Simulation summary

compound & space group & system & functional & remark & result & experiment \\
\hline
monoclinic Nd₂MgTiO₆ & P2₁/c, No. 14 & at 600 K & r2SCAN & - & cubic forces at classical thermal displacements percent of harmonic 19; four phonon percent of heat carrying phonons scattering 9; tunnelling percent of conductivity 24 & - \\
chalcopyrite ZnGeP₂ & - & - & r2SCAN & - & mean phonon frequency (Zn) 156 cm-1; mean phonon frequency (Ge) 198 cm-1; mean phonon frequency (P) 314 cm-1 & - \\
Na2PdH4 & I4/mmm & - & r2SCAN & - & strongest infrared line 1604 cm-1; strongest infrared line's intensity 2950 km/mol; total infrared intensity 3601 km/mol; highest polar longitudinal frequency 1679 cm-1 & - \\
AgScTe2O8 & Cmmm & at 600 K & r2SCAN & - & lattice thermal conductivity (a) 3.5 W/(m K); lattice thermal conductivity (b) 1.8 W/(m K); lattice thermal conductivity (c) 4.1 W/(m K) & - \\
triclinic SrRhF₆ & P1̄, No. 2 & - & r2SCAN & - & rms displacement at 298 K (Sr, a) 0.104 Å; rms displacement at 298 K (Sr, b) 0.114 Å; rms displacement at 298 K (Sr, c) 0.114 Å; rms displacement at 298 K (Rh, a) 0.082 Å; rms displacement at 298 K (Rh, b) 0.085 Å; rms displacement at 298 K (Rh, c) 0.087 Å & - \\
trigonal W₂MoTe₂Se₄ & P3m1, No. 156 & - & r²SCAN and r²SCAN+rVV10 & - & static dielectric constant 13.2 & - \\
Sr3Fe3NbSi2O14 & P321 & - & HSE06 & - & electronic permittivity 3.57; refractive index 1.89; birefringence 0.098; reflectance below the gap 0.095; electronic polarisability 34.0 Å³ per formula unit & - \\
CuScS2 & C2/m & at 600 K & r2SCAN & - & median free path (heat carriers) 21 nm; median speed (heat carriers) 2.8 km/s; median lifetime (heat carriers) 5.9 ps & - \\
tetragonal ordered CdSe₀.₅S₀.₅ & P4̄m2, No. 115 & - & r²SCAN+SOC & - & undoped Seebeck coefficient with scattering by density of states (900 K) -656 μV/K & - \\
MgGa2SnN4 & I-42m & - & r2SCAN & - & largest shear thickness coupling k2 2.6 %; largest clamped film e31f 0.54 C/m²; largest harvesting figure 3.3 GPa & - \\
monoclinic RbCdPO₄ & P2₁/m, No. 11 & - & r2SCAN & - & rms displacement at 298 K (Rb, a) 0.158 Å; rms displacement at 298 K (Rb, b) 0.140 Å; rms displacement at 298 K (Rb, c) 0.111 Å; rms displacement at 298 K (Cd, a) 0.093 Å; rms displacement at 298 K (Cd, b) 0.128 Å; rms displacement at 298 K (Cd, c) 0.108 Å & - \\
B11 TiAu & - & - & r2SCAN & - & mean phonon frequency (Ti) 229 cm-1; mean phonon frequency (Au) 95 cm-1 & - \\
monoclinic Sc₂GeO₅ & C2/c, No. 15 & - & r2SCAN & without LO-TO splitting & highest zone-center phonon 855 cm⁻¹ & - \\
double perovskite Sr₂ScSbO₆ & P2₁/c, No. 14 & hole carriers & r²SCAN+SOC & - & highest power factor over relaxation time (300 K) 29 ×10¹⁰ W/(m K² s); highest power factor over relaxation time (600 K) 45 ×10¹⁰ W/(m K² s); highest power factor over relaxation time (900 K) 50 ×10¹⁰ W/(m K² s) & - \\
Mn2FeWO6 & P1 & at 300 K & r²SCAN+U & - & lattice thermal conductivity 3.2 W/(m K); isotopically pure lattice thermal conductivity 3.2 W/(m K); lattice thermal conductivity in 100 nm grains 2.3 W/(m K); lattice thermal diffusivity 1.1 mm²/s; isochoric heat capacity 2.91 MJ/(m³ K); heat capacity weighted anharmonic linewidth percent of frequency 4.1 & - \\
hexagonal LiBaBi & P6₃/mmc, No. 194 & - & r²SCAN+rVV10 & - & isochoric specific heat at 298 K 0.200 J/(g K) & - \\
monoclinic Ag₂CdSiTe₃Se & Cm, No. 8 & - & r²SCAN+rVV10 & - & vibrational free energy (50 K) 22 meV/atom; vibrational free energy (100 K) 14 meV/atom; vibrational free energy (200 K) -16 meV/atom; vibrational free energy (298 K) -56 meV/atom; vibrational free energy (600 K) -225 meV/atom; vibrational free energy (1000 K) -508 meV/atom & - \\
Ta3O6N & Cm & - & r2SCAN & - & calculated band gap 2.51 eV & - \\
KSn2(PO4)3 & R-3 & - & r2SCAN & - & rms displacement along one axis at 0 K (K) 0.070 Å; rms displacement along one axis at 0 K (Sn) 0.031 Å; rms displacement along one axis at 0 K (P) 0.039 Å; rms displacement along one axis at 0 K (O) 0.060 Å & - \\
cubic RbCaF₃ & - & - & r2SCAN & - & volume 17.6 Å³ per atom & volume = 17.56 Å³/atom (diffraction) \\
rhombohedral CdIn₄P₄S & R3m, No. 160 & conduction-band electrons & r²SCAN+SOC & - & Seebeck coefficient at 900 K (doping 1e+18 per cm³) -345 μV/K; Seebeck coefficient at 900 K (doping 1e+19 per cm³) -168 μV/K; Seebeck coefficient at 900 K (doping 1e+20 per cm³) -65 μV/K & - \\
orthorhombic ordered ZrSe₁.₅S₀.₅ & Pmn2₁, No. 31 & at 600 K & r²SCAN+rVV10 & - & lattice thermal conductivity within one 100 nm grain (a) 3.2 W/(m K); lattice thermal conductivity within one 100 nm grain (b) 2.9 W/(m K); lattice thermal conductivity within one 100 nm grain (c) 0.55 W/(m K) & - \\
tetragonal ordered InSb₀.₅As₀.₅ & P4̄m2, No. 115 & Sb 3d core-level photoemission, reference: antimony, in space group 166 & r2SCAN & - & binding energy from the Fermi level 527.28 eV; binding energy shift -0.92 eV; initial state part of the shift -1.11 eV; screening part of the shift 0.19 eV & - \\
ye'elimite (Ca₄Al₆O₁₂(SO₄)) & I4̄3m, No. 217 & - & r2SCAN & signs depend on the cell's orientation & second-harmonic coefficient (d14) -0.37 pm/V & - \\
Ag2CdSiSe2S2 & C2 & - & r2SCAN & - & nearest neighbours (Si–S) 2.14 Å; nearest neighbours (Si–Se) 2.29 Å; nearest neighbours (Ag–S) 2.52 Å; nearest neighbours (Cd–S) 2.59 Å & - \\
tetragonal CuAuGa₄ & P4/mmm, No. 123 & - & r2SCAN & - & mean phonon frequency (Cu) 168 cm-1; mean phonon frequency (Au) 87 cm-1; mean phonon frequency (Ga) 137 cm-1 & - \\
ErPt3 & Pm-3m & - & r2SCAN & - & mean phonon frequency (Er) 128 cm-1; mean phonon frequency (Pt) 112 cm-1 & - \\
hexagonal ordered W₀.₅Mo₀.₅S₂ & P6̄m2, No. 187 & - & r2SCAN & - & powder d 6.94 pm/V; largest d with pump and harmonic polarised alike 10.1 pm/V; Miller ratio 0.007 pm/V & - \\
Pb2ZrTiO6 & P4mm & - & r2SCAN & - & mean linear thermal expansion (100 K) 1.4 ppm/K; mean linear thermal expansion (200 K) 2.5 ppm/K; mean linear thermal expansion (300 K) 3.2 ppm/K; mean linear thermal expansion (400 K) 3.6 ppm/K; mean linear thermal expansion (500 K) 3.8 ppm/K; mean linear thermal expansion (700 K) 4.0 ppm/K & - \\
monoclinic Cu₂ZnSiTeSe₃ & Cm, No. 8 & at 300 K & r2SCAN & - & lattice thermal conductivity (a) 5.5 W/(m K); lattice thermal conductivity (b) 5.2 W/(m K); lattice thermal conductivity (c) 5.2 W/(m K) & - \\
Hf3AlN & Cmcm & at 600 K & r2SCAN & - & cubic forces at classical thermal displacements percent of harmonic 18; four phonon percent of heat carrying phonons scattering 17; tunnelling percent of conductivity 1 & - \\
thortveitite-type In₂Si₂O₇ & - & - & r2SCAN & - & band edge's slope at 300 K (conduction edge at a fixed lattice) -0.29 meV/K; band edge's zero point shift (conduction edge at a fixed lattice) -169 meV; band edge's shift at 300 K (conduction edge at a fixed lattice) -219 meV & - \\